DFT results

CrO(OH) (chromium oxyhydroxide) [Pmn2_1]
functional: r2SCAN
spin polarisation of the current along its most favourable direction: 0.0 %
maximal altermagnetic spin-splitting energy: 0.00 eV
mean altermagnetic band splitting: 0.000 eV
energy by which the lowest altermagnetic ordering is favored over its best non-AM competitor: -22.8 meV per magnetic atom

LiPH3Cl [Pc]
functional: r²SCAN+rVV10
formation energy per atom: -0.70 eV per atom

MgTeO3 (magnesium tellurite) [P2_1/c]
functional: PBE
formation energy per atom: -1.73 eV per atom

Ni2MnTeO6 [R3]
functional: r2SCAN
crystallographic density Dx: 6.10 g cm⁻³
atomization energy per atom: 4.54 eV per atom

Cs2Co2O5 [P63]
functional: r²SCAN+U
max. atomic moment: 2.79 Bohr magnetons
magnetization: 0.00 T
min(E_non-FM) − EFM: -441 meV per magnetic atom

CaZnOS [R3m]
functional: r²SCANh
theoretical minimum vertical gap between the valence and conduction bands: 3.70 eV
crystallographic density Dx: 3.61 g cm⁻³
experiment: CaZnOS (P63mc): band gap 4.27 eV (powder, diffuse reflectance); CaZnOS (hexagonal, P63mc): density 3.66 g/cm³ (calculated from lattice parameters)

ZnMo3S4 [P1]
functional: r2SCAN
compression modulus: 88 GPa

Cs2LiAlF6 [Fm-3m]
functional: PBE0
magnetic moment: 0.00 Bohr magnetons per atom

MgCo3O4 [R-3m]
functional: r2SCAN
cell volume per atom: 9.2 Å^3/atom

Sr2MnOsO6 [I4/m]
functional: r²SCAN+rVV10
crystallographic density Dx: 7.16 g cm⁻³
E_compound − E_competing phases: -14 meV/atom
atomization energy per atom: 5.70 eV per atom
density of states at the Fermi energy: 0.10 per eV per atom

LaGe2 (lanthanum digermanide) [P6/mmm]
functional: PBE
formation energy per atom: -0.66 eV per atom

K2Sr(O2)2 [I-42d]
functional: r2SCAN
theoretical minimum vertical gap between the valence and conduction bands: 3.13 eV

Ca2YSbO6 [P21/c]
functional: diffusion Monte Carlo on cohesion (with LDA's fixed nodes)
DMC cohesive energy: 5.71 eV per atom

YPdAs [P6_3mc]
functional: the RPA on formation and cohesion (on PBEsol's orbitals)
cohesive energy in the random-phase approximation: 4.74 eV per atom

RuVO4 [I41md]
functional: r²SCAN+U
spin polarisation of the current along its most favourable direction: 0.0 %
maximal altermagnetic spin-splitting energy: 0.00 eV
mean altermagnetic band splitting: 0.000 eV
energy by which the lowest altermagnetic ordering is favored over its best non-AM competitor: -7.1 meV per magnetic atom

Ir2RhSi [I4/mcm]
functional: PBE
magnetic moment: 0.00 Bohr magnetons per atom

PbBe(OH)4 [P2_1], compare: mixture
functional: LDA
volume in the local-density approximation: 8.46 Å^3/atom
formation energy in the local density approximation: -1.609 eV per atom

MgSiF6 (magnesium hexafluorosilicate) [R-3], gap: HSE06, wavelength: 157, thickness: 500
functional: an independent-particle absorption spectrum (r²SCAN, shifted to HSE06's gap)
Abbe number: 156.2

CuCrF6 [R-3]
functional: r²SCAN+U
min(E_non-FM) − EFM: -136 meV per magnetic atom

TlCuThSe3 [Cmcm]
functional: HSE06
theoretical minimum vertical gap between the valence and conduction bands: 2.51 eV

Cr3TiV2O12 [P1]
functional: r²SCAN+U
crystallographic density Dx: 4.60 g cm⁻³
E_compound − E_competing phases: 32 meV/atom

Ta2NbO6 [Immm]
functional: r²SCAN+D4
magnetic moment: 0.00 Bohr magnetons per atom

ScMgGa [P4/nmm]
functional: r2SCAN
magnetic moment: 0.13 Bohr magnetons per atom

NaBePO4 (sodium beryllium phosphate) [I-4]
functional: G0W0@r²SCAN
smallest direct energy gap from single-shot GW with r²SCAN orbitals and eigenvalues: 9.89 eV
minimum direct gap minus fundamental gap from G0W0 on top of r2SCAN: 0.11 eV